DFT results

Boltzmann equation in r²SCAN+rVV10 run on ZnIn2SnSb4 (space group I-42m, tetragonal) finished: share of the lattice thermal conductivity that is tunnelling between modes at 300 K by the Boltzmann equation in r2SCAN = 0.90 %, ratio of the best direction's lattice thermal conductivity to the worst's at 300 K by the Boltzmann equation in r2SCAN = 1.05, lattice thermal conductivity in its worst direction at 300 K by the Boltzmann equation in r2SCAN = 10.71 W/(m K), mean width of the phonons, as a share of their frequency, at 300 K by the Boltzmann equation in r2SCAN = 0.93 %, mean lattice thermal conductivity in r2SCAN with dispersion forces at 300 K = 11.06 W/(m K)
Boltzmann equation in r²SCAN run on chalcopyrite CuGaS2 (space group I-42d, tetragonal) finished: share of the lattice thermal conductivity that is tunnelling between modes at 300 K by the Boltzmann equation in r2SCAN = 1.52 %, ratio of the best direction's lattice thermal conductivity to the worst's at 300 K by the Boltzmann equation in r2SCAN = 1.13, lattice thermal conductivity in its worst direction at 300 K by the Boltzmann equation in r2SCAN = 10.66 W/(m K), mean width of the phonons, as a share of their frequency, in r2SCAN at 300 K = 2.8 %, mean lattice thermal conductivity at 300 K by the Boltzmann equation in r2SCAN = 11.11 W/(m K) [observed: thermal conductivity 9.3 W/(m K) (295 K)]
Boltzmann equation in r²SCAN run on Ba6ZrO8 (space group Fm-3m) finished: share of the lattice thermal conductivity that is tunnelling between modes at 300 K by the Boltzmann equation in r2SCAN = 21.29 %, ratio of the best direction's lattice thermal conductivity to the worst's at 300 K by the Boltzmann equation in r2SCAN = 1.00, lattice thermal conductivity in its worst direction at 300 K by the Boltzmann equation in r2SCAN = 1.80 W/(m K), mean width of the phonons, as a share of their frequency, at 300 K by the Boltzmann equation in r2SCAN = 6.32 %, mean lattice thermal conductivity in r2SCAN at 300 K = 1.8 W/(m K)
Boltzmann equation in r²SCAN+rVV10 run on MgPdTe (space group F-43m) finished: share of the lattice thermal conductivity that is tunnelling between modes at 300 K by the Boltzmann equation in r2SCAN = 1.70 %, mean width of the phonons, as a share of their frequency, in r2SCAN with dispersion forces at 300 K = 1.9 %
Boltzmann equation in r²SCAN run on MgZn3Te4 (space group I-42m, tetragonal) finished: share of the lattice thermal conductivity that is tunnelling between modes at 300 K by the Boltzmann equation in r2SCAN = 0.86 %, ratio of the best direction's lattice thermal conductivity to the worst's at 300 K by the Boltzmann equation in r2SCAN = 1.06, lattice thermal conductivity in r2SCAN at 300 K in the worst direction = 12.0 W/(m K), mean width of the phonons, as a share of their frequency, at 300 K by the Boltzmann equation in r2SCAN = 0.99 %, mean lattice thermal conductivity at 300 K by the Boltzmann equation in r2SCAN = 12.45 W/(m K)
Boltzmann equation in r²SCAN run on hexagonal ZnTiO3 finished: share of the lattice thermal conductivity that is tunnelling between modes at 300 K by the Boltzmann equation in r2SCAN = 9.24 %, ratio of the best direction's lattice thermal conductivity to the worst's at 300 K by the Boltzmann equation in r2SCAN = 1.23, lattice thermal conductivity in its worst direction at 300 K by the Boltzmann equation in r2SCAN = 5.23 W/(m K), mean width of the phonons, as a share of their frequency, at 300 K by the Boltzmann equation in r2SCAN = 3.19 %, mean lattice thermal conductivity at 300 K by the Boltzmann equation in r2SCAN = 6.04 W/(m K)
Boltzmann equation in r²SCAN run on K2AsS3 (space group C2/m) finished: share of the lattice thermal conductivity that is tunnelling between modes at 300 K by the Boltzmann equation in r2SCAN = 18.86 %, ratio of the best direction's lattice thermal conductivity to the worst's at 300 K by the Boltzmann equation in r2SCAN = 1.36, lattice thermal conductivity in its worst direction at 300 K by the Boltzmann equation in r2SCAN = 0.77 W/(m K), mean width of the phonons, as a share of their frequency, at 300 K by the Boltzmann equation in r2SCAN = 4.41 %, mean lattice thermal conductivity in r2SCAN at 300 K = 0.90 W/(m K)
Boltzmann equation in r²SCAN+rVV10 run on CdZnSn2As4 (space group I-4, tetragonal) finished: share of the lattice thermal conductivity that is tunnelling between modes at 300 K by the Boltzmann equation in r2SCAN = 1.00 %, ratio of the lattice thermal conductivity in r2SCAN with dispersion forces at 300 K in the best direction to that in the worst = 1, lattice thermal conductivity in r2SCAN with dispersion forces at 300 K in the worst direction = 10.16 W/(m K), mean width of the phonons, as a share of their frequency, in r2SCAN with dispersion forces at 300 K = 1.3 %, mean lattice thermal conductivity at 300 K by the Boltzmann equation in r2SCAN = 10.16 W/(m K)
Boltzmann equation in r²SCAN+rVV10 run on In4AsP3 (space group Amm2, orthorhombic) finished: share of the lattice thermal conductivity that is tunnelling between modes at 300 K by the Boltzmann equation in r2SCAN = 0.00 %, ratio of the best direction's lattice thermal conductivity to the worst's at 300 K by the Boltzmann equation in r2SCAN = 1.12, lattice thermal conductivity in its worst direction at 300 K by the Boltzmann equation in r2SCAN = 32.59 W/(m K), mean width of the phonons, as a share of their frequency, at 300 K by the Boltzmann equation in r2SCAN = 0.60 %, mean lattice thermal conductivity in r2SCAN with dispersion forces at 300 K = 33.9 W/(m K)
Boltzmann equation in r²SCAN run on Ba3Cr2Se6 (space group R-3c) finished: share of the lattice thermal conductivity that is tunnelling between modes at 300 K by the Boltzmann equation in r2SCAN = 13.75 %, mean width of the phonons, as a share of their frequency, in r2SCAN at 300 K = 2.1 %
Boltzmann equation in r²SCAN run on SrCa3O4 (space group Pm-3m) finished: share of the lattice thermal conductivity that is tunnelling between modes at 300 K by the Boltzmann equation in r2SCAN = 3.28 %, ratio of the best direction's lattice thermal conductivity to the worst's at 300 K by the Boltzmann equation in r2SCAN = 1.00, lattice thermal conductivity in its worst direction at 300 K by the Boltzmann equation in r2SCAN = 10.97 W/(m K), mean width of the phonons, as a share of their frequency, in r2SCAN at 300 K = 2.9 %, mean lattice thermal conductivity at 300 K by the Boltzmann equation in r2SCAN = 10.97 W/(m K)
Boltzmann equation in r²SCAN+rVV10 run on CaPb3Se4 (space group Cmmm, orthorhombic) finished: share of the lattice thermal conductivity that is tunnelling between modes at 300 K by the Boltzmann equation in r2SCAN = 14.26 %, ratio of the best direction's lattice thermal conductivity to the worst's at 300 K by the Boltzmann equation in r2SCAN = 1.12, lattice thermal conductivity in r2SCAN with dispersion forces at 300 K in the worst direction = 1.46 W/(m K), mean width of the phonons, as a share of their frequency, at 300 K by the Boltzmann equation in r2SCAN = 5.41 %, mean lattice thermal conductivity at 300 K by the Boltzmann equation in r2SCAN = 1.56 W/(m K)
Boltzmann equation in r²SCAN run on MgAl2GeN4 (space group I-42m, tetragonal) finished: share of the lattice thermal conductivity that is tunnelling between modes at 300 K by the Boltzmann equation in r2SCAN = 0.18 %, ratio of the best direction's lattice thermal conductivity to the worst's at 300 K by the Boltzmann equation in r2SCAN = 1.04, lattice thermal conductivity in its worst direction at 300 K by the Boltzmann equation in r2SCAN = 89.98 W/(m K), mean width of the phonons, as a share of their frequency, at 300 K by the Boltzmann equation in r2SCAN = 0.25 %, mean lattice thermal conductivity in r2SCAN at 300 K = 92.38 W/(m K)
Boltzmann equation in r²SCAN run on ZrSi2O6 (space group C2/c, monoclinic) finished: share of the lattice thermal conductivity that is tunnelling between modes at 300 K by the Boltzmann equation in r2SCAN = 3.77 %, ratio of the lattice thermal conductivity in r2SCAN at 300 K in the best direction to that in the worst = 1.64, lattice thermal conductivity in r2SCAN at 300 K in the worst direction = 7.28 W/(m K), mean width of the phonons, as a share of their frequency, in r2SCAN at 300 K = 1.2 %, mean lattice thermal conductivity at 300 K by the Boltzmann equation in r2SCAN = 9.09 W/(m K)
Boltzmann equation in r²SCAN run on BaLa2O4 (space group Fd-3m, cubic) finished: share of the lattice thermal conductivity that is tunnelling between modes at 300 K by the Boltzmann equation in r2SCAN = 5.73 %, ratio of the best direction's lattice thermal conductivity to the worst's at 300 K by the Boltzmann equation in r2SCAN = 1.00, lattice thermal conductivity in its worst direction at 300 K by the Boltzmann equation in r2SCAN = 7.05 W/(m K), mean width of the phonons, as a share of their frequency, at 300 K by the Boltzmann equation in r2SCAN = 2.87 %, mean lattice thermal conductivity at 300 K by the Boltzmann equation in r2SCAN = 7.05 W/(m K)
Boltzmann equation in r²SCAN+rVV10 run on Ca4Ta2O9 (space group P-3c1) finished: share of the lattice thermal conductivity that is tunnelling between modes at 300 K by the Boltzmann equation in r2SCAN = 9.66 %, ratio of the lattice thermal conductivity in r2SCAN with dispersion forces at 300 K in the best direction to that in the worst = 1.08, lattice thermal conductivity in r2SCAN with dispersion forces at 300 K in the worst direction = 5.17 W/(m K), mean width of the phonons, as a share of their frequency, in r2SCAN with dispersion forces at 300 K = 1.9 %, mean lattice thermal conductivity at 300 K by the Boltzmann equation in r2SCAN = 5.32 W/(m K)
Boltzmann equation in r²SCAN run on CuTaO3 (space group C2/m, monoclinic) finished: share of the lattice thermal conductivity that is tunnelling between modes at 300 K by the Boltzmann equation in r2SCAN = 10.11 %, ratio of the best direction's lattice thermal conductivity to the worst's at 300 K by the Boltzmann equation in r2SCAN = 2.73, lattice thermal conductivity in its worst direction at 300 K by the Boltzmann equation in r2SCAN = 1.80 W/(m K), mean width of the phonons, as a share of their frequency, at 300 K by the Boltzmann equation in r2SCAN = 3.22 %, mean lattice thermal conductivity in r2SCAN at 300 K = 3.08 W/(m K)
Boltzmann equation in r²SCAN run on ScInF6 (space group R-3) finished: share of the lattice thermal conductivity that is tunnelling between modes at 300 K by the Boltzmann equation in r2SCAN = 12.19 %, ratio of the best direction's lattice thermal conductivity to the worst's at 300 K by the Boltzmann equation in r2SCAN = 1.40, lattice thermal conductivity in its worst direction at 300 K by the Boltzmann equation in r2SCAN = 2.81 W/(m K), mean width of the phonons, as a share of their frequency, at 300 K by the Boltzmann equation in r2SCAN = 4.10 %, mean lattice thermal conductivity in r2SCAN at 300 K = 3.19 W/(m K)
Boltzmann equation in r²SCAN+rVV10 run on CaAl2Se4 (space group Cccm) finished: share of the lattice thermal conductivity that is tunnelling between modes at 300 K by the Boltzmann equation in r2SCAN = 7.28 %, ratio of the best direction's lattice thermal conductivity to the worst's at 300 K by the Boltzmann equation in r2SCAN = 2.63, lattice thermal conductivity in its worst direction at 300 K by the Boltzmann equation in r2SCAN = 1.51 W/(m K), mean width of the phonons, as a share of their frequency, at 300 K by the Boltzmann equation in r2SCAN = 1.88 %, mean lattice thermal conductivity in r2SCAN with dispersion forces at 300 K = 2.34 W/(m K)
Boltzmann equation in r²SCAN run on BaCu2O2 (space group I41/amd) finished: share of the lattice thermal conductivity that is tunnelling between modes at 300 K by the Boltzmann equation in r2SCAN = 10.90 %, ratio of the best direction's lattice thermal conductivity to the worst's at 300 K by the Boltzmann equation in r2SCAN = 1.38, lattice thermal conductivity in its worst direction at 300 K by the Boltzmann equation in r2SCAN = 2.30 W/(m K), mean width of the phonons, as a share of their frequency, at 300 K by the Boltzmann equation in r2SCAN = 4.14 %, mean lattice thermal conductivity in r2SCAN at 300 K = 2.88 W/(m K)
Boltzmann equation in r²SCAN+rVV10 run on MgHgTe2 (space group P-4m2, tetragonal) finished: share of the lattice thermal conductivity that is tunnelling between modes at 300 K by the Boltzmann equation in r2SCAN = 5.76 %, ratio of the best direction's lattice thermal conductivity to the worst's at 300 K by the Boltzmann equation in r2SCAN = 1.48, lattice thermal conductivity in its worst direction at 300 K by the Boltzmann equation in r2SCAN = 0.88 W/(m K), mean width of the phonons, as a share of their frequency, at 300 K by the Boltzmann equation in r2SCAN = 4.64 %, mean lattice thermal conductivity in r2SCAN with dispersion forces at 300 K = 1.16 W/(m K)
Boltzmann equation in r²SCAN run on cubic AlAs finished: share of the lattice thermal conductivity that is tunnelling between modes at 300 K by the Boltzmann equation in r2SCAN = 0.00 %, ratio of the best direction's lattice thermal conductivity to the worst's at 300 K by the Boltzmann equation in r2SCAN = 1.00, lattice thermal conductivity in its worst direction at 300 K by the Boltzmann equation in r2SCAN = 101.92 W/(m K), mean width of the phonons, as a share of their frequency, at 300 K by the Boltzmann equation in r2SCAN = 0.30 %, mean lattice thermal conductivity in r2SCAN at 300 K = 102.0 W/(m K) [observed: thermal conductivity 0.91 W/(cm K)]
Boltzmann equation in r²SCAN+rVV10 run on InGeS3 (space group P-31m, trigonal) (remark: relaxed again to a c axis 14% shorter than its try's) finished: share of the lattice thermal conductivity that is tunnelling between modes at 300 K by the Boltzmann equation in r2SCAN = 2.89 %, mean width of the phonons, as a share of their frequency, at 300 K by the Boltzmann equation in r2SCAN = 2.05 %
Boltzmann equation in r²SCAN run on Li7NbO6 (space group R3, rhombohedral) finished: share of the lattice thermal conductivity that is tunnelling between modes at 300 K by the Boltzmann equation in r2SCAN = 20.75 %, ratio of the best direction's lattice thermal conductivity to the worst's at 300 K by the Boltzmann equation in r2SCAN = 1.38, lattice thermal conductivity in its worst direction at 300 K by the Boltzmann equation in r2SCAN = 3.38 W/(m K), mean width of the phonons, as a share of their frequency, in r2SCAN at 300 K = 4.7 %, mean lattice thermal conductivity in r2SCAN at 300 K = 3.8 W/(m K)